According to DFT-r2SCAN, GdOSn (C2/m) has a density of states within about 0.4 eV of the Fermi level of 0.337 states/eV per atom, a shear modulus (Hill average) of 43.43 GPa, a Young's modulus (Hill average) of 110.4 GPa, a highest zone-centre vibration of the computed cell of 437.8 cm⁻¹, a largest spin moment on one atom of 6.905 μB and a Poisson's ratio (Hill average) of 0.271.

According to DFT-PBEsol, Al₄Hf₆NbTa (C2/m) has a density of states within about 0.4 eV of the Fermi level of 0.782 states/eV per atom, a shear modulus (Hill average) of 62.82 GPa, a Young's modulus (Hill average) of 162.4 GPa, a highest zone-centre vibration of the computed cell of 315.9 cm⁻¹, an energy of mixing from Hf3NbAl2 and Hf3TaAl2 in the P-3m1 structure of -0.164 meV/atom and a Poisson's ratio (Hill average) of 0.293.

At the r2SCAN+SOC level, CuS₃Si (Pmma) shows a density of states within about 0.4 eV of the Fermi level of 0.363 states/eV per atom.

According to LAK, Cu₃RhSc₂Si₄ (C222) has a density of states within about 0.4 eV of the Fermi level of 0.405 states/eV per atom.

At the DFT-r2SCAN level, CuLaMgZn (Imm2) shows a density of states within about 0.4 eV of the Fermi level of 0.527 states/eV per atom.

According to DFT-r2SCAN, AsIn₄NSb₂ (Pmm2) has a density of states within about 0.4 eV of the Fermi level of 0.155 states/eV per atom, a highest zone-centre vibration of the computed cell of 460.8 cm⁻¹ and an energy of mixing from In4NAs3 and In4NSb3 in the Pmm2 structure of 35.84 meV/atom.

According to DFT (LDA), CrFeNb₆V₄ (C2/m) has a density of states within about 0.4 eV of the Fermi level of 1.224 states/eV per atom.

At the DFT-r2SCAN level, N₆Ta₅W (P-6) shows a density of states within about 0.4 eV of the Fermi level of 0.264 states/eV per atom.

At the DFT (LDA) level, B1 GaP shows a density of states within about 0.4 eV of the Fermi level of 0.463 states/eV per atom and a highest zone-centre vibration of the computed cell of 277.8 cm⁻¹.

According to DFT-PBEsol, N₆TiZr₅ (P-3m1) has a density of states within about 0.4 eV of the Fermi level of 0.349 states/eV per atom, a shear modulus (Hill average) of 166.4 GPa, a Young's modulus (Hill average) of 414.5 GPa, an elastic constant C11 of 475.2 GPa, an elastic constant C12 of 149.8 GPa and an elastic constant C13 of 185.8 GPa.

Measurements on Fe3Ge (Pm-3m) find an ordered moment of 2.2 μB (for Fe, magnetization and Mossbauer spectroscopy). At the DFT (LDA) level, Fe3Ge (Pm-3n) shows a density of states within about 0.4 eV of the Fermi level of 0.841 states/eV per atom, a spin polarisation near the Fermi level of -10.46 % and a largest spin moment on one atom of 2.251 μB.

At the HISS level, C₃NbTa₅ (Cm) shows a density of states within about 0.4 eV of the Fermi level of 0.275 states/eV per atom and an energy of mixing from Nb2C and Ta2C in the P-31m structure of -1.998 meV/atom.

According to PBEsol+SOC, Co₂RhTi₃ (P4/mmm) has a density of states within about 0.4 eV of the Fermi level of 1.217 states/eV per atom and a largest orbital moment on one atom, in size of 0.018 μB.

At the DFT-r2SCAN level, Cr₈HfTa₃ (P-4m2) shows a density of states within about 0.4 eV of the Fermi level of 0.788 states/eV per atom.

According to WC, BiCuIn₄ (P4/mmm) has a density of states within about 0.4 eV of the Fermi level of 0.411 states/eV per atom.

According to DFT-PBEsol, Mo₃W (C2/m) has a density of states within about 0.4 eV of the Fermi level of 0.619 states/eV per atom.

At the DFT-HSE06 level, Ce3GaO (Pm-3m) shows a density of states within about 0.4 eV of the Fermi level of 0.526 states/eV per atom, a spin polarisation near the Fermi level of 10.92 % and a largest spin moment on one atom of 0.954 μB.

According to r2SCAN+rVV10, Mo₂Te₆Ti (R-3) (remark: doubtful: a missing or small moment may come from starting with too little spin, or none) has a density of states within about 0.4 eV of the Fermi level of 0.502 states/eV per atom.

At the DFT (LDA) level, ZrPtSTeSe2 (Cm) shows a density of states within about 0.4 eV of the Fermi level of 0.218 states/eV per atom.

At the DFT-HSE06 level, LaMgPt₂Sc (F222) shows a density of states within about 0.4 eV of the Fermi level of 0.558 states/eV per atom.

At the SCAN+rVV10 level, Hf3Te2 (I4/mmm) shows a density of states within about 0.4 eV of the Fermi level of 0.528 states/eV per atom.

At the DFT (LDA) level, Ag₃Pt (Pm-3m) shows a density of states within about 0.4 eV of the Fermi level of 0.325 states/eV per atom.

At the r2SCAN-L level, AlGaIr₄Si₂Sr₄ (I4mm) shows a density of states within about 0.4 eV of the Fermi level of 0.484 states/eV per atom.

According to HSE12, Mg₂Pd₃Sn (C2/m) has a density of states within about 0.4 eV of the Fermi level of 0.271 states/eV per atom.